Simulation summary

r²SCAN+U gives Fe₂CuSrO₅ (Cmcm) a formation energy of -1.81 eV per atom.

DFT (PBE) gives Cr2Te3 (P-31c) a formation energy of -0.20 eV per atom.

HSE06 hybrid DFT predicts that NaMnO2 (I41/amd) has a formation energy of -1.86 eV per atom.

r2SCAN meta-GGA predicts that Rb3NaO (P63/mmc) has a magnetic moment of 0.00 μB per atom.

r²SCAN+rVV10 predicts that Na₅RbAs₂ (P3m1) has a magnetic moment of 0.00 μB per atom.

r2SCAN meta-GGA gives cubic perovskite MoPbO₃ (Pm-3m) a theoretical band gap of 0.00 eV.

r²SCANh gives CoCu₂O₄ (P-1) a magnetic moment of 0.14 μB per atom.

r²SCAN+rVV10 gives UAsSe (P4/nmm) a volume of 22.8 Å³ per atom. Experiment gives it a volume of 22.11 Å³/atom (diffraction).

r²SCAN linear response, mean field gives K2MnCl5 (P4/mmm) a mean-field Néel temperature by linear response of 280 K.

r2SCAN meta-GGA gives Be₂PtZr (Cmcm) (no spin) a density of 9.21 g/cm³, a cohesive energy of 5.37 eV/atom and a states at Fermi level of 0.64 per eV per atom.

DFT (PBE) gives SrCsF₃ (Pm-3m) a formation energy of -3.41 eV per atom.

r2SCAN meta-GGA gives Cr₂FeS₄ (P-3m1) a density of 3.92 g/cm³, a cohesive energy of 4.24 eV/atom and a states at Fermi level of 0.433 per eV per atom. In the lab, Cr2FeS4 (spinel, Fd-3m) shows a density of 3.83 g/cm³ (experimental density).

r2SCAN meta-GGA gives CsAu3Se2 (P-3m1) an electronic permittivity by r2SCAN of 5.61.

r2SCAN meta-GGA predicts that ClOF₃ (Cm) has a magnetic moment of 0.00 μB per atom.

r2SCAN meta-GGA gives TcCoO₃ (R-3) a largest atomic moment of 2.44 μB, a magnetisation of 0.00 T and a lead of parallel spins over the best other order of -196 meV per magnetic atom.

HSEsol predicts that famatinite Cu3SbS4 (I-42m) has a magnetic moment of 0.00 μB per atom.